Crystal; Symmetry; System; Functional; Remark; Result; experiment
InSrB2O6; R-3, no. 148; -; HSE06; -; frequency of the lowest Γ-point optical mode (negative values denote imaginary frequencies) 115.3 cm^-1; -
zinc-blende beryllium selenide; -; -; r2SCAN+rVV10; -; calculated Eg 3.06 eV; band gap 4.0 eV
Na2ZnSiTe4; I-4; -; SCAN+rVV10; -; average electron effective mass 1.19 m₀; -
Cu2BaP4; Fddd, no. 70; -; r2SCAN+rVV10; -; mean atomic volume 20.5 Å3/atom; -
CaAlAsO; P63mc; -; SevenNet-0 (machine-learned potential); -; formation energy per atom -1.81 eV/atom; -
VCoO3; R-3, no. 148; -; PET-OMat-S (machine-learned potential); without LO-TO splitting; highest phonon wavenumber at q = 0 (without LO–TO splitting) 619 cm^-1; -
InSbSe3; P21/m; -; r2SCAN+D3(BJ); -; "density ρ 5.927 g cm⁻³; mean nearest-neighbor separation 2.721 Å; lattice parameter a 6.903 Å; lattice parameter b 3.973 Å; c 9.675 Å; lattice angle β of the conventional cell 90.62 degrees"; InSbSe3 (α, orthorhombic): density 6.16 g/cm³
CuAg2C3N3SeS2; Cm; -; r2SCAN+D4; -; "direction-averaged optical dielectric constant 3.744; n∞ (orientational average) 1.935"; -
chalcopyrite ZnSnN2; I-42d; -; PET-OMat-S (machine-learned potential); without LO-TO splitting; highest phonon wavenumber at q = 0 (without LO–TO splitting) 622 cm^-1; -
SnHfO4; Cmmm, no. 65; under an applied pressure of 9 GPa; PET-MAD-S 1.6 (machine-learned potential); -; "frequency of the lowest Γ-point optical mode (negative values denote imaginary frequencies) 84.75 cm^-1; lattice thermal conductivity at 300 K, averaged over x, y and z 29.96 W/(m·K); average κL at 300 K (isotopically pure) 30.49 W/(m·K)"; -
cubic spinel cadmium indate; -; (110) plane strained biaxially by -2%; r2SCAN; -; "density ρ 7.064 g cm⁻³; mean nearest-neighbor separation 2.168 Å; minimum distance from O to its nearest neighbors 2.163 Å; longest O bond length in the first coordination shell 2.190 Å; (110) out-of-plane strain 2.083 %"; unstrained CdIn2O4 (spinel, Fd-3m): density 6.92 g/cm³ (powder)
Ba5SSe4; Immm; +2.4% uniaxial strain along [010], other dimensions held; PBEsol; without LO-TO splitting; highest phonon wavenumber at q = 0 (without LO–TO splitting) 192 cm^-1; -
VZrTaN3; P3, no. 143; -; vdW-DF-cx; doubtful: it includes the strain energy of another functional's geometry; formation energy per atom -1.35 eV/atom; -
YSi2TaS8; I-4m2, no. 119; -; r2SCAN; without LO-TO splitting; highest phonon wavenumber at q = 0 (without LO–TO splitting) 614 cm^-1; -
Ga2AlP2Sb; Cm, no. 8; (100) plane strained biaxially by +1%; PBEsol; -; "strain energy 2.105 meV per atom; average in-plane stress (tensile positive) 1.484 GPa"; -
HfRb2Br4I2; C2/m, no. 12; +2.4% [010] uniaxial strain, lateral dimensions fixed; r2SCAN; -; εs 7.5; -
GaAl4N2P3; I-4m2; -; r2SCAN+SOC; -; mean atomic volume 15.8 Å3/atom; -
Y2PdGa; Amm2; -; LDA; -; formation energy per atom -0.78 eV/atom; -
Bi4As2Se3; P-3m1, no. 164; -; HSE06+D3; -; frequency of the lowest Γ-point optical mode (negative values denote imaginary frequencies) 14.43 cm^-1; -
zinc telluride; P6422, no. 181; uniaxially strained by -2.4% along [1-100]; PBEsol; -; mean atomic volume 24.8 Å3/atom; unstrained ZnTe (F-43m): volume 28.22 Å³/atom (diffraction)
hafnium tetrachloride; I-42m, no. 121; -; r2SCAN+D3(BJ); -; frequency of the lowest Γ-point optical mode (negative values denote imaginary frequencies) 63.65 cm^-1; -
AlInSe3; R3c, no. 161; -; LDA; doubtful: the gap is so narrow that the bands may be inverted; hole effective mass (harmonic mean over directions) 0.485 m₀; -
AlBN2; P-4m2, no. 115; (110) plane strained biaxially by +0.75%; HSE06+BSE; -; index of refraction at 589 nm (excitons included) 2.259; -
Al2CuNiCo; P3m1, no. 156; -; PBEsol; -; "elastic stiffness c33 313.0 GPa; elastic stiffness c44 47.62 GPa; Poisson's ratio νH in the Hill approximation 0.322; polycrystalline longitudinal sound velocity 6.185 km/s; S-wave velocity of the polycrystalline material 3.168 km/s; elastic-constant Debye temperature TD 450.7 K"; -